Ba4HfSn2RuO12 in R-3m by MACE-MPA-0+D3(BJ) (machine-learned potential) → volume 14.9 Å³/atom
BaIrSiO6 in P312, +6.75% shear strain between [0001] and [11-20] by HSEsol → largest local spin magnetic moment μ$_{spin}$ 1.565 Bohr magnetons
MoPd4 in R-3m by DFT-PBEsol → computed VBM–CBM gap 0.00 eV
CH$_6$N$_4$O$_4$ in No. 14, P = 4 GPa by rVV10 → volume 7.7 Å³/atom [measured: CH6N4O4 (P21/c) at ambient pressure: volume 9.09 Å³/atom (296 K, diffraction)]
C$_9$H$_5$N in No. 2, P = 1 GPa by r²SCAN+rVV10 → volume 9.9 Å³/atom [measured: C9H5N (P-1) at ambient pressure: volume 11.57 Å³/atom (173 K, diffraction)]
ScRhCoSi$_2$ in No. 119 by DFT-r2SCAN → volume 14.5 Å³/atom
Sr2ZrPt3Sb4 in P-4m2 by DFT (LDA) → DOS within ~0.2 eV of E$_F$ 0.436 states/eV per atom
Zr$_2$N$_2$Te in No. 164 by DFT-r2SCAN → a 3.698 angstrom, lattice parameter c 7.090 angstrom, volumetric mass density 6.684 g/cm^3, average nearest-neighbor distance 2.355 angstrom, min. Zr–1NN distance 2.165 angstrom, longest Zr–X distance (X = first-shell neighbor) 2.171 angstrom